Simulation summary

1. trigonal AsGa3N4 (P3m1, trigonal): PBE0@PBE calculated minimum direct band gap 1.791 eV
2. Ba8Bi2AsP (Amm2): AM05 enthalpy of formation -0.86 eV/atom
3. orthorhombic Rb3GdB2O6 (Pnnm, orthorhombic): PBE+U mean atomic volume 16.5 Å^3/atom
4. hexagonal mercury sulfide (P6_3mc, hexagonal): PET-OMat-S (machine-learned potential) mean atomic volume 27.0 Å^3/atom; vs measured: HgS (F-43m): volume 25.05 Å³/atom (diffraction)